Calculated properties

formula	space group	case	theory	remark	result	experimental value
VTa<sub>2</sub>NbO<sub>8</sub> (vanadium tantalum niobium oxide)	No. 65	-1% isotropic strain within the (010) plane	GGA-PBEsol	-	density of states within about 0.4 eV of the Fermi level 0.472 states/eV per atom; spin polarisation near the Fermi level 23.75 %; largest spin moment on one atom 1.975 μB; energy relative to the unstrained cell 4.312 meV/atom; mean in-plane stress, positive in tension -5.682 GPa	-
TaC	P3m1	at 2 GPa	GGA-PBEsol	-	density of states within about 0.4 eV of the Fermi level 0.402 states/eV per atom	-
In3B2AlSb6	C222	-	PBE+D3	-	density of states within about 0.4 eV of the Fermi level 0.089 states/eV per atom	-
Re<sub>4</sub>S<sub>5</sub>Se<sub>3</sub>	No. 156	-	PBE+D3(BJ)	-	density of states within about 0.4 eV of the Fermi level 0.741 states/eV per atom	-
NbWMo<sub>2</sub>Se<sub>8</sub> (niobium tungsten molybdenum selenide)	No. 25	+3% isotropic strain within the (010) plane	rev-vdW-DF2	doubtful	density of states within about 0.4 eV of the Fermi level 0.278 states/eV per atom	-
MgCo6Si4Ge2	P3m1	+1% biaxial strain in the (0001) plane	BLYP	-	density of states within about 0.4 eV of the Fermi level 0.485 states/eV per atom	-
Ti<sub>3</sub>C<sub>2</sub>Ge	No. 194	-	GGA-PBE	-	density of states within about 0.4 eV of the Fermi level 0.321 states/eV per atom	-
CoAg<sub>3</sub>Cu<sub>2</sub>Sn<sub>6</sub> intermetallic	No. 164	-	WC	-	density of states within about 0.4 eV of the Fermi level 0.456 states/eV per atom	-
NbMoGe<sub>2</sub>Si<sub>2</sub>	No. 6	-0.75% isotropic strain within the (001) plane	GGA-PBEsol	-	density of states within about 0.4 eV of the Fermi level 0.323 states/eV per atom	-
Hf<sub>2</sub>ZrTaSe<sub>8</sub> (hafnium zirconium tantalum selenide)	No. 10	+1% [010] uniaxial strain	DFT-LDA	doubtful	density of states within about 0.4 eV of the Fermi level 0.280 states/eV per atom	-
TiCo<sub>2</sub>Ta intermetallic	No. 123	-	rSCAN	-	density of states within about 0.4 eV of the Fermi level 0.649 states/eV per atom; largest spin moment on one atom 1.368 μB	-
CoNi<sub>3</sub>Si<sub>4</sub> (cobalt nickel silicide)	No. 26	biaxially strained by +2.4% in the (001) plane, cell otherwise fixed	r2SCAN meta-GGA	-	density of states within about 0.4 eV of the Fermi level 0.300 states/eV per atom	-
W<sub>3</sub>VSe<sub>4</sub>Te<sub>4</sub>	No. 156	-	rev-vdW-DF2	-	density of states within about 0.4 eV of the Fermi level 0.216 states/eV per atom; spin polarisation near the Fermi level -21.93 %; largest spin moment on one atom 0.802 μB	-
Mo<sub>2</sub>Re<sub>2</sub>S<sub>5</sub>Se<sub>3</sub>	No. 8	+2.4% isotropic strain within the (100) plane	PBE+D3(BJ)	-	density of states within about 0.4 eV of the Fermi level 0.496 states/eV per atom; energy relative to the unstrained cell 10.59 meV/atom; mean in-plane stress, positive in tension 3.692 GPa	-
MgPb<sub>3</sub>Zn<sub>2</sub>Te<sub>6</sub> (magnesium lead zinc telluride)	No. 156	fixed MgCd<sub>3</sub>Zn<sub>2</sub>Te<sub>6</sub> cell	BLYP	doubtful	density of states within about 0.4 eV of the Fermi level 0.053 states/eV per atom	-
Fe<sub>5</sub>B<sub>2</sub>P	No. 140	+4.5% isotropic strain within the (001) plane	LAK	-	density of states within about 0.4 eV of the Fermi level 0.513 states/eV per atom; spin polarisation near the Fermi level -50.47 %; largest spin moment on one atom 2.622 μB	unstrained Fe5B2P (tetragonal, I4/mcm): ordered moment 1.73 μB (for Fe, magnetization)
Pt4GeSi3	Pmc21	-1% uniaxial strain along [010]	GGA-PBE	doubtful: the average over energy may be far from the value at the Fermi level itself, and can even change the other way	density of states within about 0.4 eV of the Fermi level 0.261 states/eV per atom	-
FeNbAs2Cl2	P-6m2	spins alternating (0001) planes	PBE+D3(BJ)	-	density of states within about 0.4 eV of the Fermi level 0.535 states/eV per atom; largest spin moment on one atom 0.344 μB; energy relative to the ferromagnetic start -18.78 meV per Fe atom	-
WMo<sub>3</sub>Se<sub>3</sub>Te<sub>5</sub>	No. 6	-	GGA-PBE	-	density of states within about 0.4 eV of the Fermi level 0.312 states/eV per atom	-
Mg<sub>2</sub>HgCo<sub>3</sub>O<sub>6</sub> (magnesium mercury cobalt oxide)	No. 156	-	GGA-PBE	-	density of states within about 0.4 eV of the Fermi level 0.573 states/eV per atom; spin polarisation near the Fermi level -59.97 %; largest spin moment on one atom 2.667 μB	-
LuCo6Ge6	P6/mmm	-	r2SCAN meta-GGA	-	density of states within about 0.4 eV of the Fermi level 0.532 states/eV per atom	-
MnAu intermetallic	No. 221	fixed MnHg cell	DFT-LDA	-	density of states within about 0.4 eV of the Fermi level 0.647 states/eV per atom; largest spin moment on one atom 3.841 μB	unstrained MnAu (body-centred tetragonal, c/a < 1, P4/mmm): ordered moment 4.2 μB (for Mn)
Pt<sub>3</sub>LiPd intermetallic	No. 11	-	SCAN	-	density of states within about 0.4 eV of the Fermi level 0.770 states/eV per atom	-
In2NSb	P3m1	-	GGA-PBE	doubtful	density of states within about 0.4 eV of the Fermi level 0.299 states/eV per atom	-